DFT results

B2 YIr (Pm-3m, No. 221) by r²SCAN => cohesive energy 6.48 eV per atom
double perovskite Ba2MgWO6 (Fm-3m, No. 225) by PBE+U => electronic permittivity 4.43
TaCl4 (C2/m) by vdW-DF3-opt2 => volume 23.9 Å³/atom [observed: volume = 24.57 Å³/atom (diffraction)]
KV2O4(IO3)3 (Ima2, No. 46) by revTPSS => computed least direct gap 1.62 eV
cubic perovskite TlMnCl3 (Pm-3m, No. 221) by PBE0 => bulk modulus 36 GPa
tetragonal MoSi2 by r²SCAN => formation energy -0.47 eV/atom [observed: formation enthalpy = -131.5 kJ/mol (tetragonal)]
Cs3Nb2AsSe11 (Cc, No. 9) by r²SCAN+D3 => lattice constant a 15.297 Å, lattice constant b 13.802 Å, lattice constant c 10.233 Å, cell angle β 98.37 degrees
defect chalcopyrite HgGa2Se4 (I-4) by GGA-PBE => computed least direct gap 0.89 eV [observed: smallest direct gap = 1.95 eV (thiogallate, 300 K, optical)]
Heusler Ru2TiSn (Fm-3m, No. 225) by PBE0 => computed band gap 1.30 eV
cyanospinel K2Cd(CN)4 by r²SCAN0 => computed band gap 8.77 eV
rhombohedral KIO3 by GGA-PBE => static dielectric constant 9.3 [observed: KIO3 (P1): static permittivity = 16.9 (at 2 MHz)]
half-Heusler TiPtSn (F-43m, No. 216) by HSE06+D3 => computed least direct gap 2.32 eV